At the HSE06 hybrid DFT level, tetragonal Zn₃PdRh₂ (No. 123) (+1% biaxial strain in the (100) plane, other dimensions held) shows a theoretical energy gap of 0.00 eV.

At the HSE06+D3(BJ) level, ZrSn2S4Se2 (Cm) (+0.75% biaxial strain in the (010) plane) shows a theoretical energy gap of 1.00 eV.

At the r2SCAN meta-GGA level, tetragonal SnZn₃Te₄ (No. 121) shows a theoretical energy gap of 0.42 eV.

At the r2SCAN meta-GGA level, tetragonal Mg₂SSe (No. 115) shows a theoretical energy gap of 1.26 eV.

At the HSE06 hybrid DFT level, orthorhombic Sb₂Te₅ (No. 43) shows a theoretical energy gap of 1.62 eV.

At the PBE0 level, Al2AsSb (P-4m2) shows a theoretical energy gap of 1.97 eV.

According to PBE0-1/3, orthorhombic Ba₄SiGeO₈ (No. 31) has a theoretical energy gap of 7.68 eV.

At the HSE06 hybrid DFT level, hexagonal AlTaTi₂C₂ (No. 186) shows a theoretical energy gap of 0.00 eV.

At the r2SCAN meta-GGA level, monoclinic Cd₂SSe (No. 8) shows a theoretical energy gap of 1.30 eV.

According to GW (G0W0 from r2SCAN), rhombohedral AlGaN₂ (No. 160) (at 6 GPa) has a theoretical energy gap of 4.62 eV.

According to HSE06 hybrid DFT, zircon-type VLuO₄ (at 6 GPa) has a theoretical energy gap of 4.53 eV. Experimentally, VLuO4 (I41/amd) at ambient pressure has a band gap of 3.76 eV (optical absorption).

At the rMS-RPBEl level, MgTi2C (R3m) shows a theoretical energy gap of 0.00 eV.